Computed values

[CHGNet 0.3.0 (machine-learned potential)] strontium lead telluride (SrPbTe2) (R-3m): cell volume per atom = 37 Å^3/atom
[PBEsol+D3(BJ)] halite (NaCl): cell volume per atom = 21 Å^3/atom [expt.: volume 22.19 Å³/atom (diffraction)]
[MACE-MPA-0 (machine-learned potential)] C38-type MnAlGe: cell volume per atom = 15 Å^3/atom [expt.: volume 15.15 Å³/atom (diffraction)]
[LDA] theta-Al2O3 (C2/m): cell volume per atom = 9 Å^3/atom [expt.: volume 9.37 Å³/atom (diffraction)]
[PET-MAD-S 1.6 (machine-learned potential)] Cs4Sn3PbI12 (I4/m): cell volume per atom = 48 Å^3/atom
[SevenNet-l3i5 (machine-learned potential)] ordered In0.75Ga0.25N (P-43m): cell volume per atom = 15 Å^3/atom
[PBEsol] Ti2VC2N (I4mm): cell volume per atom = 9 Å^3/atom
[MACE-MPA-0+D3(BJ) (machine-learned potential)] ordered Cd0.5Hg0.5S0.5Se0.5 (R3m): cell volume per atom = 27 Å^3/atom
[PBE] CuPt-ordered In0.5Ga0.5Sb: cell volume per atom = 33 Å^3/atom
[PBE] Lu2TaNbO8 (P2): cell volume per atom = 12 Å^3/atom
[SevenNet-0+D3(BJ) (machine-learned potential)] ordered Hf0.5Ti0.5Sn0.5Si0.5O4 (I-4m2): cell volume per atom = 11 Å^3/atom
[r2SCAN] cubic ZrN: cell volume per atom = 12 Å^3/atom [expt.: volume 11.99 Å³/atom (diffraction)]